Simulation summary

crystal, symmetry, case, theory, remark, result, experimental value
NbZrTi₂O₈, No. 119, -, MACE-MPA-0 (machine-learned potential), -, elastic stiffness constant C11 337.6 GPa; elastic stiffness constant C12 114.3 GPa; elastic stiffness constant C13 140.9 GPa; elastic stiffness constant C33 324.5 GPa; elastic stiffness constant C44 -18.69 GPa, -
ZrSn3S8, R-3m, +0.8% uniaxial strain along [0001], DFT (PBE), -, average lateral strain -0.143 %, -
SnGe, Pmma, -, DFT (r2SCAN), -, G_VRH 33.36 GPa; E_Hill 82.99 GPa; ν_VRH 0.244; empirically estimated Vickers hardness 5.038 GPa; polycrystalline longitudinal sound velocity 4.231 km s⁻¹; isotropic aggregate VS 2.463 km s⁻¹, -
MgCaO₂, No. 166, under biaxial strain of -2% in the (112̄0) plane, DFT (PBE), -, mean atomic volume 11.6 Å3/atom, -
GaNbCGe, No. 160, -, DFT (PBE), -, density of electronic states g(E) within roughly 0.2 eV on either side of the Fermi level 0.434 states/eV per atom; avg. Fermi velocity vF 6.049 10⁵ m/s, -
La₂IrSn₄, No. 38, -, DFT (PBE), -, density of electronic states g(E) within roughly 0.2 eV on either side of the Fermi level 0.587 states/eV per atom, -
WTiS₃Se, No. 156, P = 6 GPa, r²SCAN+rVV10, -, density of electronic states g(E) within roughly 0.2 eV on either side of the Fermi level 0.255 states/eV per atom, -
ordered Ba₀.₅Ca₀.₅ZrO₃, No. 38, -, RPBE, -, calculated Eg^dir 3.764 eV, -
Heusler AuCuZn₂, No. 225, uniaxial strain ε = -1% along [111], DFT (PBE), doubtful, "ΔE vs. the undeformed cell 0.438 meV atom⁻¹; σ (uniaxial, tension positive) -1.146 GPa", -
BN, No. 187, P6̄m2 symmetry prior to optimization, GFN1-xTB (tight binding), -, elastic stiffness constant C33 9.97 GPa; elastic stiffness constant C44 0.37 GPa; ν_VRH 0.240, "BN (cubic, F-43m): Poisson's ratio = 0.12"
Zn3STe2, Cm, -, DFT (PBE), -, mean atomic volume 26.0 Å3/atom, -
Ti₂CrN₃, No. 164, -, DFT (PBEsol), -, density of electronic states g(E) within roughly 0.2 eV on either side of the Fermi level 0.483 states/eV per atom; spin polarization near the Fermi level 13.90 %; maximum local spin moment 2.035 μ_B, -
TaWS₄, No. 187, -, PW91, -, density of electronic states g(E) within roughly 0.2 eV on either side of the Fermi level 0.384 states/eV per atom, -
GaBN₂, No. 187, -, r²SCAN+rVV10, -, conduction-band effective mass 0.85 m₀, -
VTa₂N₃, No. 187, -, SevenNet-0 (machine-learned potential), -, frequency of the lowest Γ-point optical mode (negative values denote imaginary frequencies) 86.30 cm^-1, -
t-HfO₂, -, P = 9 GPa, DFT (r2SCAN), -, mean atomic volume 10.5 Å3/atom, HfO2 (P21/c) at ambient pressure: volume = 11.53 Å³/atom (diffraction)
Hf₃CN₂, No. 164, under biaxial strain of -0.8% in the (0001) plane, PET-MAD-S 1.6 (machine-learned potential), -, mean atomic volume 11.8 Å3/atom, -
AgCuGa2Se4, I-4, -1% biaxial strain in the (001) plane, DFT (PBE), -, mean atomic volume 24.0 Å3/atom, -
BiNbC₂, No. 160, -, PBE+D3(BJ), -, calculated density 7.377 g/cc; average nearest-neighbour interatomic distance 2.121 Å; cell length a 3.463 Å; unit-cell edge length c 21.19 Å; average Nb-site bond length (4 nearest neighbors) 2.059 Å, -
Zr3Sn, Fm-3m, +4.5% uniaxial strain along [111], SevenNet-0 (machine-learned potential), -, "ΔE vs. the undeformed cell 8.327 meV atom⁻¹; σ (uniaxial, tension positive) 2.543 GPa", -
WCrO6, Amm2, -, rev-vdW-DF2, -, conduction-band effective mass 0.54 m₀, -
ScVSe2Te2, P-6m2, +1% biaxial strain in the (0001) plane, DFT (LDA), -, calculated bandgap energy 0.00 eV, -
B2 NiAl, Pm-3m, -, RPBE, -, density of electronic states g(E) within roughly 0.2 eV on either side of the Fermi level 0.420 states/eV per atom; avg. Fermi velocity vF 7.194 10⁵ m/s, -
ordered Cs₀.₅Na₀.₅PbBr₃, No. 123, P = 3 GPa, PBEsol+D3(BJ), -, mean atomic volume 34.6 Å3/atom, -
MnCu₂O₃, No. 59, -, PBE+U, -, cell length a 4.092 Å; lattice parameter b 9.659 Å; unit-cell edge length c 3.412 Å, -
Mo₂GaC MAX phase, No. 194, under biaxial strain of -0.75% in the (0001) plane, DFT (PBE), -, density of electronic states g(E) within roughly 0.2 eV on either side of the Fermi level 0.551 states/eV per atom, -
TiZn₂, No. 194, using the TiMn₂ cell parameters, DFT (LDA), -, magnetic moment 0.27 μ_B/atom, -
CaAl₂ZrO₆, No. 123, -, MACE-MPA-0+D3(BJ) (machine-learned potential), -, mean atomic volume 9.8 Å3/atom, -
LiGaO2, Pna21, +1% biaxial strain in the (010) plane, DFT (PBE), -, conduction-band effective mass 0.40 m₀, -
HgZnSe2, P3m1, "+2% uniaxial strain along [0001], other dimensions held", SevenNet-l3i5 (machine-learned potential), -, "ΔE vs. the undeformed cell 2.951 meV atom⁻¹; σ (uniaxial, tension positive) 1.712 GPa", -
ordered GaP₀.₅As₀.₅, No. 115, using the In₂PAs cell parameters, PET-OMAD-S (machine-learned potential), -, frequency of the lowest Γ-point optical mode (negative values denote imaginary frequencies) 91.95 cm^-1, -
Fe₂Pt₂PdNi₃, No. 25, uniaxial strain ε = -3% along [001], DFT (PBEsol), -, distance from nickel to the furthest atom in its first coordination sphere 2.653 Å; average lateral strain 1.165 %, -